| Crystal | Space group | System | experiment | Theory | Remark | Net moment [μB per atom] |
|---|---|---|---|---|---|---|
| Ti2FeIr2PdZnGa | I212121 | +1.2% uniaxial strain along [100] | - | HSE06 | - | 0.23 |
| CrOF2 | P4/mmm | - | - | LDA | not the ground state | 0.48 |
| Ca2CoAlO6 | C2/m | - | - | vdW-DF2 | - | 0.20 |
| Co4Cr3Si | I4/mmm | - | - | PBEsol | - | 1.23 |
| Ta2CrSe4 | C2/m | - | - | PBEsol | - | 0.46 |
| Co3Fe2Mn5 | P4/mmm | - | - | PBEsol | - | 1.78 |
| UPSe | P4/nmm | ε_[001] = +0.8%, uniaxial | unstrained UPSe (I4/mmm): saturation moment per atom 0.3433 μB (5 K, spontaneous moment from easy-axis magnetisation) | LDA | - | 0.65 |
| VPtS3Se | P3m1 | spins ferromagnetic | - | TM | - | 0.17 |
| Al4AgGdGe2 | R-3m | - | - | HSE06 | - | 0.89 |
| β-NiC2O4 | - | - | - | HSE06 | - | 0.00 |
| Sn3V2Te10 | C2/m | - | - | HSEsol | - | 0.23 |
| Co2MgCa2 | Immm | - | - | r2SCAN | doubtful: it relaxed to a cell whose proportions differ from the given one's by over 8% | 0.52 |
| Co5Cu2 | Immm | - | - | BEEF-vdW | - | 1.17 |
| Cs2MgCoAg2S4 | C222 | - | - | HSE06 | - | 0.30 |
| Ni7Co | Fm-3m | biaxially strained by -1.5% in the (001) plane, cell otherwise fixed | - | PBEsol | - | 0.74 |
| PtPdCo6Zr8 | P2/m | - | - | PBEsol | doubtful | 0.11 |
| DyAgCu3Au | R3m | - | - | PBEsol | - | 0.81 |
| V2KS2O | P4/mmm | biaxially strained by +1.6% in the (001) plane, cell otherwise fixed | - | HSE03 | - | 0.00 |
| Cr4HfSe8 | P-3m1 | - | - | mBEEF | - | 0.90 |
| rhombohedral FeBiO3 | - | biaxial ε_∥ = +2%, (11-20) plane | FeBiO3 (perovskite): saturation moment per atom 0.01 μB (in a saturating field, 5 K, weak ferromagnetism of canted antiferromagnet, epitaxial film, SQUID magnetometry) | mTASK | - | 0.00 |
| MnTl2SiS4 | I-42m | - | - | HISS | - | 0.00 |
| CrFCl2 | Immm | biaxial ε_∥ = -1%, (001) plane | - | DD-r2SCANH | - | 0.75 |
| C6H15Cl3CuN2O | Pna21 | at 1.5 GPa | - | B1WC | - | 0.04 |
| Rh2MnMg | R-3m | - | - | HSE06 | - | 0.00 |